Simulation summary

When zinc-blende CuCl(110) surface (film thickness 5.6 Å) is calculated with PBEsol, the electron affinity χ is 3.92 eV.
We ran HSE06@PBE on LaYO3(010) surface (P21/m) (film thickness 7.5 Å) and found that its electron affinity χ is 1.08 eV.
We ran LDA on HfSnO4(100) surface (Cmmm) (film thickness 10.3 Å) and found that its electron affinity χ is 6.68 eV.
Experiment gives In2O3 (Ia-3) an electron affinity of 4.3 eV. We ran PBEsol on In2O3(100) surface (C2/m) (film thickness 11.6 Å) and found that its electron affinity χ is 5.70 eV.
When a nanosheet of PbSn3O4 is calculated with PBEsol (remark: doubtful), the electron affinity χ is 2.04 eV.
We ran HSE03 on a film with its surfaces parallel to the (0001) planes of Sc2O3 (film thickness ~7 Å) and found that its electron affinity χ is 3.01 eV.
Measurements on GeSe (Pnma) find an electron affinity of 4.27 eV (ionisation energy less the band gap). We ran PBEsol on the (11-20) surface of rhombohedral GeSe (R3m) (11.7 Å film) and found that its electron affinity χ is 4.25 eV.
We ran optB86b-vdW on GaAlNP(11-20) surface (P3m1) (film thickness 8.7 Å) and found that its electron affinity χ is 4.42 eV.